Computed values

We ran PBEsol on monoclinic ZrAl$_6$ (space group C2/m) and found that its volume is 17.3 Å³/atom.

When monoclinic PtPdSe$_3$S (space group C2/m) (ordered P$\bar{1}$ structure with 46% unlike-atom pairs) is calculated with rev-vdW-DF2 (remark: doubtful: it relaxed to a cell whose proportions differ from the given one's by over 8%), the volume is 19.6 Å³/atom.

When MgCdSe2 (space group Cm) is calculated with r2SCAN, the volume is 27.5 Å³/atom.

When orthorhombic WInO$_4$ (space group Cmmm) is calculated with MACE-MPA-0 (machine-learned potential) (remark: doubtful: it relaxed to a cell whose proportions differ from the given one's by over 8%), the volume is 12.7 Å³/atom.

When cubic HfZrNiCo (space group F$\bar{4}$3m) is calculated with r2SCAN+rVV10 (remark: doubtful: a missing or small moment may come from starting with too little spin, or none), the volume is 15.6 Å³/atom.

We ran PBEsol on orthorhombic CsKBi$_3$ (space group Fmmm) and found that its volume is 42.8 Å³/atom.

We ran HSE12+SOC on cubic MgSr (space group Pm$\bar{3}$m) and found that its volume is 37.5 Å³/atom.

We ran r2SCAN on Sr2FeZnO6 (space group Fm-3m) (at 6 GPa) and found that its volume is 11.2 Å³/atom.

In the lab, unstrained Ag3In (Pm-3m) shows a volume of 17.79 Å³/atom (diffraction). We ran vdW-DF-cx on L12 Ag$_3$In ([110] axis strained uniaxially by +2.4%) and found that its volume is 18.3 Å³/atom.

We ran HSE06 on AgTlMnTe2 (space group F222) (at 0.5 GPa) and found that its volume is 29.2 Å³/atom.

When trigonal Ge$_2$Sb$_2$Se$_5$ (space group P$\bar{3}$m1) (ordered P$\bar{3}$m1 structure with 29% unlike-atom pairs) is calculated with rev-vdW-DF2, the volume is 25.1 Å³/atom.

We ran vdW-DF2 on MnFe15 (space group Pm-3m) and found that its volume is 12.0 Å³/atom.

We ran PET-OMat-S (machine-learned potential) on rhombohedral Pb$_4$GeS$_4$Se (space group R3m) and found that its volume is 26.4 Å³/atom.

We ran PBEsol on LaIrAs (space group I41md) (-3% uniaxial strain along [100]) and found that its volume is 21.4 Å³/atom.

When tetragonal K$_2$ZnSnSe$_4$ (space group I$\bar{4}$2m) is calculated with AM05, the volume is 27.0 Å³/atom.

We ran PBEsol on Co4N (space group Pm-3m) (at 16 GPa) and found that its volume is 9.3 Å³/atom.

When tetragonal YFe$_2$GeP (space group I4mm) ([110] axis strained uniaxially by -2.4%) is calculated with r2SCAN, the volume is 14.5 Å³/atom.

When tetragonal SrPdZnAsSb (space group P4/nmm) is calculated with PBEsol, the volume is 21.7 Å³/atom.

We ran HSE06 on tetragonal ordered In$_{0.8}$Ga$_{0.2}$P (space group I$\bar{4}$) and found that its volume is 24.5 Å³/atom.

When TiSi2O6 (space group C2) (+3.6% uniaxial strain along [010]) is calculated with r2SCAN, the volume is 14.8 Å³/atom.

When cubic NaBaZnSb (space group F$\bar{4}$3m) is calculated with PBEsol, the volume is 29.9 Å³/atom.

We ran r2SCAN+D3(BJ) on monoclinic HfSe$_3$ (hafnium triselenide) (space group P2$_1$/m) and found that its volume is 23.4 Å³/atom.

We ran OFR2 on tetragonal Nb$_5$Mo$_3$ (space group P4/mmm) and found that its volume is 16.7 Å³/atom.

When tetragonal ScSb$_2$O$_4$Cl (space group P4/mmm) is calculated with r2SCAN, the volume is 14.7 Å³/atom.

We ran HSE06 on monoclinic SrCa$_2$Te$_3$ (space group C2/m) (C2/m ordering) and found that its volume is 34.2 Å³/atom.

We ran rVV10 on tetragonal RhPdIn$_2$ (space group P4/mmm) (ordered P4/mmm structure with 33% unlike-atom pairs) and found that its volume is 17.8 Å³/atom.

When rhombohedral Ir$_3$Cu$_2$ (space group R$\bar{3}$m) is calculated with r2SCAN, the volume is 13.4 Å³/atom.

When Mg4ZnS5 (space group R3m) is calculated with r2SCAN, the volume is 22.0 Å³/atom.

When SiGe4C3 (space group I-42m) (+1.5% biaxial strain in the (100) plane) is calculated with PET-MAD-S 1.6 (machine-learned potential), the volume is 14.3 Å³/atom.

When trigonal Sc$_9$Al$_3$O$_2$ (space group P$\bar{3}$m1) is calculated with r2SCAN, the volume is 18.3 Å³/atom.

When orthorhombic Ta$_3$Rh$_5$ (space group Cmmm) ((010)-plane biaxial strain: +2.4%) is calculated with PET-OMat-S (machine-learned potential), the volume is 15.7 Å³/atom.

We ran PBEsol on orthorhombic Cu$_2$CdGeSe$_2$Te$_2$ (space group Fmm2) ([100] axis strained uniaxially by -0.8%) and found that its volume is 25.2 Å³/atom.